Simulation summary

According to optB86b-vdW, orthorhombic calcium chloride [No. 58] has a volume of 27.4 Å³ per atom. Measurements on it find a volume of 28.09 Å³/atom (diffraction). At the revTPSS level, orthorhombic cesium chromate [No. 62] shows an energy of formation of -2.00 eV per atom. Experiment gives it a formation enthalpy of -1430 kJ/mol, or -2.12 eV/atom (298 K, thermochemical tables). At the r²SCAN+rVV10 level, rock-salt HfC [Fm-3m] shows an energy of formation of -1.12 eV per atom. Experiment gives it a formation enthalpy of -209.6 kJ/mol. At the r²SCANh level, rock-salt strontium selenide [No. 225] shows an electronic permittivity of 4.55. As measured, SrSe (Fm-3m) has an electronic permittivity of 4.9 (rock-salt). According to DFT (PBEsol), hübnerite (manganese tungstate) has a static permittivity of 21.5. Experimentally, MnWO4 (P2/c) has a static permittivity of 14.5 (ceramic, at microwave frequency). At the DFT (PBE) level, orthorhombic ZrCuRbS3 [No. 63] shows an energy of formation of -1.29 eV per atom. According to revTPSS, trirutile nickel tantalate (remark: in its own antiferromagnetic order) has a net moment of 0.00 μB per atom. At the optB86b-vdW level, C15 ZrZn2 [Fd-3m] shows a spin moment of Zr of 0.50 μB. According to PET-MAD (a learned potential that was trained on r²SCAN), at its own relaxed structure and not DFT's, rock-salt lanthanum monoselenide [No. 225] has a volume of 28.4 Å³ per atom. In the lab, LaSe (Fm-3m) shows a volume of 27.82 Å³/atom (diffraction). According to HSE06+D3, hexagonal Fe2BP3O12 [No. 176] has a calculated least direct gap of 4.22 eV. According to MS2, A15 AuTi3 has an energy of formation of -0.40 eV per atom. According to B3LYP, C14 Os2Y has a volume of 18.4 Å³ per atom. According to r²SCAN+D3, cubic Sn3Ce [No. 221] has an energy of formation of -0.57 eV per atom. Measurements on it find a formation enthalpy of -234 kJ/mol (give or take 0.021, by direct calorimetry). According to vdW-DF3-opt2, zinc telluride has a volume of 28.7 Å³ per atom. Measurements on it find a volume of 28.22 Å³/atom (diffraction). At the BEEF-vdW level, rock-salt silver bromide shows a volume of 26.2 Å³ per atom. Experiment gives it a volume of 24.04 Å³/atom (diffraction). At the DD-RSH-CAM with spin-orbit coupling level, monoclinic Pb2NbO8Se2Cl [No. 4] (at the r²SCAN equilibrium geometry) shows a calculated band gap of 4.65 eV. As measured, Pb2NbO8Se2Cl (monoclinic) has a band gap of 3.67 eV. According to vdW-DF3-opt2, galena (lead sulfide) has a lattice constant a of 5.954 Å. In experiments on PbS (Fm-3m), a = 5.936 Å (cubic, 299 K). At the HSE06+D3 level, double perovskite strontium yttrium tantalate shows a calculated least direct gap of 5.63 eV. Measurements on it find an optical gap of 4.7 eV (at room temperature, from the onset of optical absorption). According to r²SCAN+D4, orthorhombic silicon disulfide [No. 72] has a volume of 24.6 Å³ per atom. In experiments on it, the volume is 24.65 Å³/atom (diffraction). At the B3LYP level, fcc Ca [Fm-3m] shows a volume of 43.4 Å³ per atom. Experiment gives it a volume of 43.93 Å³/atom (298 K, diffraction). At the BEEF-vdW level, D024 Pd3Hf shows a volume of 16.4 Å³ per atom. Measurements on Pd3Hf (P63/mmc) find a volume of 15.57 Å³/atom (diffraction). At the revTPSS level, AlTa4C3 MAX phase (remark: the same as without the splitting, since it is a metal in revTPSS) shows a highest phonon at Γ with LO-TO splitting of 727 cm⁻¹. At the PBE+D3 level, monoclinic sodium iridate [No. 12] shows a spin moment of Ir of 0.45 μB. In experiments on Na2IrO3 (C2/m), the ordered moment is 0.22 μB (for Ir, zigzag order, neutron diffraction). At the BLYP level, orthorhombic Sr2Si5N8 [No. 31] shows a volume of 12.7 Å³ per atom.